{"formula": "Cd2HgSSe3Zn", "sg": "Pmm2", "case": "+2.4% (001) biaxial strain", "xc": "Stillinger-Weber (force field)", "remark": "without LO-TO splitting", "ω_max(Γ) [cm-1]": 403}
{"formula": "BaMoO4", "sg": "I41/amd", "lab value": "BaMoO4 (I41/a): highest zone-centre phonon 892 cm⁻¹ (spontaneous Raman)", "xc": "GGA-PBEsol", "remark": "without LO-TO splitting", "ω_max(Γ) [cm-1]": 905}
{"formula": "CdS4SeZn4", "sg": "Imm2", "xc": "PET-OMat-S (machine-learned potential)", "remark": "without LO-TO splitting", "ω_max(Γ) [cm-1]": 311}
{"formula": "ordered AlP0.6Sb0.4", "sg": "R3m", "case": "-1.5% (10-10) biaxial strain", "xc": "r²SCAN", "remark": "without LO-TO splitting", "ω_max(Γ) [cm-1]": 462}
{"formula": "NbPt4V3", "sg": "I4/mmm", "xc": "HSEsol", "remark": "without LO-TO splitting", "ω_max(Γ) [cm-1]": 269}
{"formula": "Pt3Cd", "sg": "P4/mmm", "xc": "SevenNet-l3i5 (machine-learned potential)", "remark": "without LO-TO splitting", "ω_max(Γ) [cm-1]": 166}
{"formula": "beta-Sn", "sg": "I41/amd", "case": "+0.5% uniaxial strain along [001]", "lab value": "unstrained Sn (beta-Sn, body-centred tetragonal, I41/amd): highest zone-centre phonon 125.1 cm⁻¹ (300 K, Raman scattering)", "xc": "LDA+SOC", "remark": "without LO-TO splitting", "ω_max(Γ) [cm-1]": 135}
{"formula": "Au2CaGe2", "sg": "I4/mmm", "xc": "GGA-PBEsol", "remark": "without LO-TO splitting", "ω_max(Γ) [cm-1]": 247}
{"formula": "4H-Ge", "lab value": "Ge (diamond, Fd-3m): highest zone-centre phonon 300.7 cm⁻¹ (single crystal, 298 K, Raman scattering)", "xc": "LDA", "remark": "without LO-TO splitting", "ω_max(Γ) [cm-1]": 293}
{"formula": "Ag2CdGeS4", "sg": "I-42m", "xc": "r²SCAN", "remark": "without LO-TO splitting", "ω_max(Γ) [cm-1]": 371}
{"formula": "Ba2BiF2SbZn2", "sg": "P4mm", "xc": "GGA-PBEsol", "remark": "without LO-TO splitting", "ω_max(Γ) [cm-1]": 230}
{"formula": "AlLaSSe", "sg": "Pm", "xc": "PET-OMAD-S (machine-learned potential)", "remark": "without LO-TO splitting", "ω_max(Γ) [cm-1]": 294}
{"formula": "B2CuZr2", "sg": "Cmmm", "xc": "PET-OMAD-S (machine-learned potential)", "remark": "without LO-TO splitting", "ω_max(Γ) [cm-1]": 804}
{"formula": "GaNTi6", "sg": "R-3", "xc": "GGA-PBEsol", "remark": "without LO-TO splitting", "ω_max(Γ) [cm-1]": 633}
{"formula": "CdHg5S4Te2", "sg": "P3m1", "case": "+3% uniaxial strain along [11-20], other dimensions held", "xc": "r²SCAN", "remark": "without LO-TO splitting", "ω_max(Γ) [cm-1]": 265}
{"formula": "Cd4Se5TeZn2", "sg": "P3m1", "case": "external pressure of 1 GPa", "xc": "Stillinger-Weber (force field)", "remark": "without LO-TO splitting", "ω_max(Γ) [cm-1]": 317}